DFT results

Q: What does r2SCAN give for Ag3Sb [Pmm2] (+0.8% uniaxial strain along [100])?
A: The unit-cell parameter a is 3.215 angstrom, the b-axis length is 4.696 angstrom, the c is 5.224 angstrom, the crystallographic density Dx is 9.378 g/cc, the mean nearest-neighbour (NN) spacing is 2.919 angstrom and the min. Sb–1NN distance is 2.958 angstrom.
As measured, Ag3Sb (Pmm2) has a = 2.979, b = 4.813, c = 5.215 Å (diffraction, on the paper's own axes). As measured, unstrained Ag3Sb (dyscrasite, Pmm2) has a density of 9.74 g/cm³.

Q: What does PBEsol give for cubic Fe2Hf [Fd-3m, no. 227] (spins alternating (001) planes)?
A: The crystallographic density Dx is 12.29 g/cc and the mean nearest-neighbour (NN) spacing is 2.534 angstrom.

Task: estimate the r2SCAN result for Y2ScAlN4 [P2/m].
Answer: B0 190 GPa

Task: estimate the PBEsol result for rhombohedral SbFeO3 [R3c, no. 161] (+1% biaxial strain in the (0001) plane).
Answer: unit-cell parameter a 5.615 angstrom, c 13.80 angstrom, crystallographic density Dx 5.964 g/cc, mean nearest-neighbour (NN) spacing 1.955 angstrom, min. Fe–1NN distance 1.924 angstrom and first-shell Fe bond distance (max.) 2.158 angstrom

Task: estimate the r2SCAN result for Si5C3Ge2 [Cm].
Answer: DOS within ~0.2 eV of EF 0.154 states/eV per atom

Task: estimate the PBE result for tetragonal Al2CuIr [P4/mmm, no. 123] (-2% biaxial strain in the (100) plane) (remark: without LO-TO splitting).
Answer: highest optical phonon frequency at Γ 387 cm-1

Q: What does BLYP give for Li5Cl4Br [R-3m]?
A: The calculated minimum direct energy gap is 5.428 eV.

Q: What does r2SCAN give for rock-salt ScS?
A: The elastic modulus C44 is 36.56 GPa, the Voigt-Reuss-Hill Poisson ratio ν_VRH is 0.269, the longitudinal sound velocity vl (polycrystalline) is 7.139 km/s, the isotropic aggregate VS is 4.016 km/s and the Debye temperature from elastic constants is 509.9 K.

Q: What does r2SCAN give for In6WO12 [R-3] (-1% uniaxial strain along [11-20])?
A: The average volume per atom is 12.4 A^3/atom.
Experimentally, unstrained In6WO12 (R-3) has a volume of 12.19 Å³/atom (diffraction).

Task: estimate the PBE result for a 2D slab of CuCa2O2Br2.
Answer: DOS within ~0.2 eV of EF 0.125 states/eV per atom

Task: estimate the PBEsol result for trigonal Sn2Fe6Ti3C [P-3m1, no. 164].
Answer: average volume per atom 12.1 A^3/atom

Task: estimate the PBEsol result for rhombohedral Li4NCl [R-3m, no. 166] (-3% biaxial strain in the (0001) plane).
Answer: strain perpendicular to the (0001) plane 1.275 %

Task: estimate the PBE result for cubic LiPtSc2 [Fm-3m, no. 225].
Answer: crystallographic density Dx 6.715 g/cc, mean nearest-neighbour (NN) spacing 2.862 angstrom, unit-cell parameter a 6.610 angstrom and average distance from the Li site to its 8 nearest neighbors 2.862 angstrom

Task: estimate the rev-vdW-DF2 result for rhombohedral ReSSe [R3m, no. 160].
Answer: DOS within ~0.2 eV of EF 0.760 states/eV per atom and ⟨vF⟩ 3.200 10⁵ m/s

Task: estimate the vdW-DF-cx result for hexagonal ordered W0.5Mo0.5Te2 [P-6m2, no. 187].
Answer: calculated band-gap energy 0.67 eV

Task: estimate the r²SCAN+D3(BJ) result for trigonal ordered In0.25Ga0.75Se0.5S0.5 [P3m1, no. 156].
Answer: average electronic part of the relative permittivity 6.666 and zero-frequency electronic refractive index (directional average) 2.582